Computed values

Crystal; Space group; System; Method; Remark; Result; experiment
VMgO₃; Cmcm, #63; -; HSE06 hybrid DFT; -; "calculated widest gap near the Fermi level 4.037 eV; calculated gap between filled and empty levels 4.037 eV; largest spin moment on one atom 0.784 μB"; -
ordered In₀.₁₂₅Ga₀.₆₂₅Al₀.₂₅N; P3m1, #156; -; HSE06 hybrid DFT; -; "calculated widest gap near the Fermi level 2.396 eV; calculated gap between filled and empty levels 2.396 eV"; -
cotunnite-type CaF₂; -; neutral V(F) (4-fold site), 24-atom cell; r2SCAN meta-GGA; -; "calculated widest gap near the Fermi level 5.828 eV; calculated gap between filled and empty levels 1.284 eV"; undoped CaF2 (fluorite, Fm-3m): band gap 12.11 eV (298 K)
TiO₂-II; -; La(Ti), 1 in 8; r²SCAN+D3(BJ)-ATM; -; "calculated widest gap near the Fermi level 2.343 eV; calculated gap between filled and empty levels 0.131 eV"; TiO2 (Pbcn): band gap 3.18 eV (powder, nanostructure, valence-loss EELS and UV-VIS diffuse reflectance)
CuC4NH3I; P-1; -; rev-vdW-DF2; -; "calculated widest gap near the Fermi level 0.762 eV; calculated gap between filled and empty levels 0.762 eV"; optical gap 2.28 eV (powder, diffuse reflectance)
LaCaPTe; R3m, #160; -; HSE06 hybrid DFT; -; "calculated widest gap near the Fermi level 1.385 eV; calculated gap between filled and empty levels 1.385 eV"; -
HgCd₅Se₄Te₂; Cm, #8; -; HSE06 hybrid DFT; -; "calculated widest gap near the Fermi level 0.946 eV; calculated gap between filled and empty levels 0.946 eV"; -
Al₂InB₂As₅; P1, #1; neutral V(B) (site 2 of 2), 30-atom cell; HSE06 hybrid DFT; -; "calculated widest gap near the Fermi level 0.454 eV; calculated gap between filled and empty levels 0.000 eV"; -
ferroelectric LiNbO3; R3c; Zn substituting for Nb, 1 in 8; HSE06 hybrid DFT; doubtful; calculated widest gap near the Fermi level 2.192 eV; undoped LiNbO3 (ferroelectric, R3c): optical gap 3.78 eV (direct, optical absorption)
MgPb7Se8; P-1; -; HSEsol; -; "calculated widest gap near the Fermi level 0.919 eV; calculated gap between filled and empty levels 0.919 eV"; -
ScOI; -; Br substituting for I (2-fold site) in a sheet, 25% Br; DFT (PBEsol); -; "calculated widest gap near the Fermi level 1.936 eV; calculated gap between filled and empty levels 1.936 eV"; -
ordered MgSn₀.₅Si₀.₅N₂; P222₁, #17; -; HSE06 hybrid DFT; -; "calculated widest gap near the Fermi level 3.300 eV; calculated gap between filled and empty levels 3.300 eV"; -